Calculated properties

formula & symmetry & system & experiment & method & remark & result \\
\hline
tetragonal ordered Si$_{0.5}$Sn$_{0.5}$ & I-4 & (001)-plane biaxial strain: +1.6%, cell clamped out of plane & - & GGA-PBEsol & - & mean electron effective mass 0.12 m_e \\
tetragonal NpAu$_{2}$Ge$_{2}$ & I4/mmm & uniaxially strained by +0.75% along [100] & - & LDA & not the ground state & net magnetic moment 0.81 μB/atom \\
tetragonal Zn$_{2}$HgS$_{2}$Te & I-4m2 & pressurized to 3 GPa & - & HSE & - & computed band gap 1.45 eV \\
monoclinic SiO$_{2}$ & P2$_{1}$ & - & SiO2 (amorphous): band gap = 8.8 eV (photoconductivity threshold taken as the gap) & r2SCAN+D3(BJ) & - & computed band gap 6.39 eV \\
Ba2HfOS3 & Immm & - & - & GGA-PBEsol & - & bulk modulus 77 GPa \\
tetragonal Mo$_{2}$Ru$_{3}$ & I4/mmm & - & - & RPA@r2SCAN & - & formation energy 0.24 eV/atom \\
tetragonal Ru$_{2}$NiAl$_{2}$ & I4mm & - & - & PET-OMat-S (machine-learned potential) & - & volume 13.1 Å³/atom \\
orthorhombic Sr$_{2}$SnSb$_{2}$ & Cmc2$_{1}$ & - & - & MACE-MPA-0 (machine-learned potential) & - & volume 35.2 Å³/atom \\
hexagonal Na$_{2}$AgAuTe$_{2}$ & P-6m2 & - & - & v2-sregTM & - & density of states within about 0.4 eV of the Fermi level 0.038 states/eV per atom \\
MoO3-II & P21/m & - & MoO3 (orthorhombic alpha-MoO3, Pnma): smallest direct gap = 3.2 eV (nanostructure, diffuse reflectance spectroscopy) & r²SCAN & - & computed smallest direct gap 3.141 eV \\
SrHg2InBi & C2/m & -1% biaxial strain in the (010) plane & - & GGA-PBEsol & - & energy relative to the unstrained cell 0.727 meV/atom; mean in-plane stress, positive in tension -0.475 GPa \\
trigonal In$_{2}$TiF$_{6}$ & P-3m1 & uniaxially strained by +2.4% along [1-100] & - & r²SCAN & - & volume 16.0 Å³/atom \\
orthorhombic Ag$_{2}$FeSnS$_{4}$ & Fmm2 & - & Ag2FeSnS4 (phase not stated): formation enthalpy = -330.18 kJ/mol (298 K, extrapolated from 452-538 K EMF data) & GGA-PBEsol & - & formation energy -0.25 eV/atom \\
monoclinic Zr$_{6}$MoWN$_{12}$ & Cm & uniaxially strained by +0.5% along [010] & - & GGA-PBEsol & - & mean electron effective mass 0.89 m_e \\
trigonal Pb$_{3}$SSe$_{2}$ & P-3m1 & (0001) in-plane biaxial strain of -1.5% & - & PBEsol0 & - & computed band gap 0.92 eV \\
cubic LaAg$_{3}$O$_{4}$ & Pm-3n & - & - & AM05 & - & density of states within about 0.4 eV of the Fermi level 0.342 states/eV per atom \\
orthorhombic CaYCu$_{2}$Ga & Imm2 & - & - & MACE-MPA-0 (machine-learned potential) & without LO-TO splitting & highest zone-center phonon frequency 183 cm-1 \\
Sr2Mg2ZnIn3Si4 & Cm & - & - & GGA-PBEsol & - & density of states within about 0.4 eV of the Fermi level 0.298 states/eV per atom \\
CaZrSeO6 & P312 & +0.8% biaxial strain in the (11-20) plane & - & HSE & - & strain normal to the (11-20) plane -0.585 % \\
tetragonal HgAt$_{2}$ & I-42d & - & - & optB86b-vdW & doubtful: it includes the strain energy of another functional's geometry & formation energy -0.32 eV/atom \\
triclinic ordered PtS$_{1.5}$Te$_{0.5}$ & P-1 & pressurized to 2 GPa & - & HSE & - & density of states within about 0.4 eV of the Fermi level 0.141 states/eV per atom \\
monoclinic CsHgAlP$_{2}$ & C2/m & - & - & PET-MAD-S 1.6 (machine-learned potential) & without LO-TO splitting & highest zone-center phonon frequency 447 cm-1 \\
monoclinic CoPd$_{3}$Au$_{2}$Sn$_{8}$ & Pm & - & - & PET-OMat-S (machine-learned potential) & - & volume 22.0 Å³/atom \\
orthorhombic AgGaSe$_{2}$ & Pmn2$_{1}$ & - & - & MS1 & - & density of states within about 0.4 eV of the Fermi level 0.062 states/eV per atom \\
KNbO3 & Pm-3m & +1% uniaxial strain along [001] & unstrained KNbO3 (P4mm): volume = 12.98 Å³/atom (diffraction) & HSE & - & volume 12.7 Å³/atom \\
orthorhombic ordered Mg$_{0.4}$Zn$_{0.6}$S & Imm2 & uniaxially strained by -1% along [010] & - & GGA-PBEsol & - & hole mass (harmonic mean over directions) 0.474 m_e; energy relative to the unstrained cell 0.514 meV/atom; uniaxial stress, positive in tension -0.721 GPa \\
tetragonal Ti$_{2}$FePdAs$_{2}$ & I-42d & pressurized to 2.5 GPa & - & MACE-MPA-0+D3(BJ) (machine-learned potential) & - & volume 15.1 Å³/atom \\
rhombohedral MnZrO$_{3}$ & R3c & (0001) in-plane biaxial strain of +1.5% & - & HSE & - & computed band gap 4.45 eV \\
monoclinic RbLiCuAs & P2$_{1}$/m & (001) in-plane biaxial strain of +2% & - & evGW0@PBEsol & - & computed smallest direct gap 1.405 eV \\
cubic PtLi$_{7}$ & Fm-3m & - & - & r²SCAN & - & density of states within about 0.2 eV of the Fermi level 0.322 states/eV per atom \\
rhombohedral Ti$_{3}$Nb$_{3}$Au$_{2}$ & R32 & - & - & MS0 & - & volume 16.9 Å³/atom \\
Sb & R-3m & - & Sb (Pm-3m): volume = 31.55 Å³/atom (diffraction) & HSE06+D3(BJ) & - & volume 29.5 Å³/atom \\